| formula | symmetry | system | method | remark | result | experimental value |
|---|---|---|---|---|---|---|
| MgHgSi2As4 | I-42m | - | r2SCAN+rVV10 | - | bulk modulus K 69 GPa | - |
| orthorhombic MoTaN2 | Pmmn | neutral N monovacancy, at the N-rich extreme | DFT (r2SCAN) | - | ΔEf 0.00 eV | - |
| cubic Ru4Co25 | I-43m | isolated Mg impurity | DFT (r2SCAN) | - | E_sol(Mg) -0.17 eV; Mg solution enthalpy at saturation 0.06 eV; Mg solute misfit volume ΔV 4.2 Å³ | - |
| sulvanite-type NbCu3S4 | P-43m | neutral S monovacancy | B3LYP | - | M_tot(with vacancy) − M_tot(pristine) 0.00 μB | - |
| cubic URbO3 | Pm-3m | - | DFT (r2SCAN) | - | largest atom-resolved magnetic moment 0.93 μB; magnetisation μ0M 0.00 T; energy of the lowest non-ferromagnetic order relative to the ferromagnetic state -15 meV per magnetic atom | ordered moment = 0.2 μB (for U, roughly, at a low temperature, by neutron diffraction, on a powder) |
| orthorhombic ZrSc3Si8 | Pmm2 | - | DFT (r2SCAN) | - | modulus of elasticity in shear 81 GPa; Young's modulus E 192 GPa | - |
| YCuW2O8 | P2/c | - | hybrid DFT (HSE06) | - | volume 12.4 Å3/atom | volume = 12.21 Å³/atom (diffraction) |
| Cu2CdGeSe2S2 | C2 | - | hybrid DFT (HSE06) | - | computed smallest direct band-gap energy Eg,dir 1.20 eV; computed band gap with SOC 1.18 eV | - |
| Mn3Fe2Ge3 | P63/mcm | - | DFT (r2SCAN) | - | mass density 7.49 g cm⁻³; decomposition energy ΔEd (compound minus competing phases) 15 meV atom⁻¹; E_coh 3.97 eV atom⁻¹; Fermi-level density of states 0.44 per eV per atom | - |
| tetragonal ordered Cd0.75Zn0.25Se | I-42m | (110) slab | r2SCAN+rVV10 | - | surface energy γ 0.49 J/m2 | - |
| Pd7Ag6 | R-3m | - | DFT (r2SCAN) | - | computed E_gap 0.00 eV | - |
| cubic Ga4Ni4La3 | I-43m | (411) slab | DFT (r2SCAN) | - | surface energy γ 1.30 J/m2 | - |
| cubic CdNi3N | Pm-3m | (310) slab, spin-restricted | DFT (r2SCAN) | - | surface energy γ 1.65 J/m2 | - |
| trigonal Ga2Co2Ge | P-3m1 | - | r2SCAN+rVV10 | - | modulus of elasticity in shear 84 GPa; Young's modulus E 216 GPa | - |
| kesterite SnZnCu2Se4 | - | - | DFT (r2SCAN) | - | volume 23.1 Å3/atom | SnZnCu2Se4 (I-42m): volume = 22.93 Å³/atom (diffraction) |
| tetragonal GeMoO4 | I4_1md | - | r2SCAN+U | - | bulk modulus K 247 GPa | - |
| orthorhombic V3Si2O8 | Cmce | (001) slab | DFT (r2SCAN) | - | surface energy γ 2.04 J/m2 | - |
| tetragonal NdKTe4 | P4/nbm | - | r2SCAN+rVV10 | with most of the surface rearranged | crystal elongation from the Wulff construction 1; flatness of the minimum-surface-energy crystal shape 1.263; percentage of total facet area from the dominant form in the equilibrium morphology 27 %; weighted surface energy of the Wulff shape 0.46 J/m2; energy of formation of a 5 nm nanocrystal -1.011 eV atom⁻¹; equilibrium crystal shape (ECS) sphericity Ψ 0.94 | - |
| cubic CoVSb | F-43m | - | DFT (r2SCAN) | - | magnetic moment per atom 0.33 μB per atom | saturation moment per atom = 0.06 μB (C1b, annealed at 850 C, weak itinerant ferromagnet, static magnetization) |
| Ca2Cu2Zn15 | R-3m | - | DFT (PBEsol) | - | mass density 6.82 g cm⁻³; decomposition energy ΔEd (compound minus competing phases) 32 meV atom⁻¹; Fermi-level density of states 0.31 per eV per atom | - |
| TiTa2W8 | C2/m | - | DFT (r2SCAN) | - | mass density 17.54 g cm⁻³; decomposition energy ΔEd (compound minus competing phases) 32 meV atom⁻¹; E_coh 7.74 eV atom⁻¹; Fermi-level density of states 0.49 per eV per atom | - |
| cubic Rh6La2P | Fm-3m | (311) slab | DFT (r2SCAN) | - | surface energy γ 1.74 J/m2 | - |
| orthorhombic Sn3ZnBa2 | Fmmm | - | DFT (r2SCAN) | - | volume 33.6 Å3/atom | - |
| monoclinic Sn2Tl2S3 | C2/c | (20-1) slab | the study of adsorption in HSE06+D4 (starting from r2SCAN+rVV10's structures) | at this coverage | HSE06-D4 Ead of H 1.02 eV | - |
| chalcopyrite AlAgS2 | I-42d | (101) slab | DFT (r2SCAN) | - | surface energy γ 0.54 J/m2 | - |
| tetragonal SrLi2SiS4 | I-42m | - | DFT (r2SCAN) | - | volume 20.5 Å3/atom | - |
| HfVAs | I4/mmm | - | DFT (r2SCAN) | - | magnetic moment per atom 0.00 μB per atom | - |
| rhombohedral Zr2B | R-3m | - | DFT (r2SCAN) | - | E_form -0.50 eV atom⁻¹ | - |
| tetragonal TiYGe | I4/mmm | (001) slab | r2SCAN+rVV10 | - | work function Φ 2.97 eV | - |
| orthorhombic ordered CdTe0.75Se0.25 | Pmm2 | - | DFT (r2SCAN) | - | r2SCAN-calculated ε_inf 7.32 | - |
| tetragonal MgK2Cl4 | I4/mmm | - | r2SCAN+rVV10 | - | volume 26.5 Å3/atom | - |
| cubic Ni21Hf2B6 | Fm-3m | - | DFT (r2SCAN) | - | modulus of elasticity in shear 95 GPa; Young's modulus E 253 GPa | - |